Computed values

Crystal	Symmetry	Case	Functional	Remark	net magnetization [Bohr magnetons per atom]	experiment
1T-VSe₂	-	+1.6% (0001) biaxial strain, out-of-plane dimension fixed	HSE06+D3(BJ)	-	0.3	-
Ti3Ag4	I4/mmm	-	r2SCAN+rVV10	-	0.1	-
sodium manganese tin chloride Na₂MnSnCl₆	R3, no. 146	keeping the Na₂MnSnBr₆ lattice	HSE06 hybrid DFT	-	0.5	-
PtNi3O6	R3	+3% biaxial strain in the (0001) plane	DFT (PBEsol)	-	0.0	-
ThCr2Si2-type LaCo2P2	I4/mmm	at 6 GPa	r2SCAN meta-GGA	-	0.3	LaCo2P2 (I4/mmm): net moment = 0.184 μB/atom (at 2 K, from Arrott plots of the magnetisation, on a single crystal)
Na2InRhCl6	R3	-	DD-r2SCANH	-	0.2	-
Ti-V-Pd compound TiVPd₈	P4/m, no. 83	-	DFT-LDA	-	0.0	-
Ti-Au compound TiAu₅	Cmmm, no. 65	P = 20 GPa	DFT (PBEsol)	-	0.1	-
Co3Ag2Ru3	P3m1	-	DFT (PBEsol)	not the ground state	0.5	-
chromium tungsten antimonide Cr₃WSb₈	P422, no. 89	-3.6% (110) biaxial strain, out-of-plane dimension fixed	r2SCAN+rVV10	-	0.6	-
Cr-Fe-Co-Pb compound CrFeCoPb	F4̄3m, no. 216	-	DFT-LDA	-	0.8	-
MnSb2	I4/mcm	-	r2SCAN+rVV10	-	1.1	-
ZrRhCo4	F-43m	-	DFT (PBEsol)	-	1.0	-
VRh	Pm-3m	-	OFR2	-	0.9	-
copper gallium oxide Cu₂Ga₂O₅	R3m, no. 160	-	HSE06 hybrid DFT	-	0.2	-
Mn-Mo compound Mn₂Mo	I4/mmm, no. 139	-	r2SCAN+rVV10	doubtful	1.6	-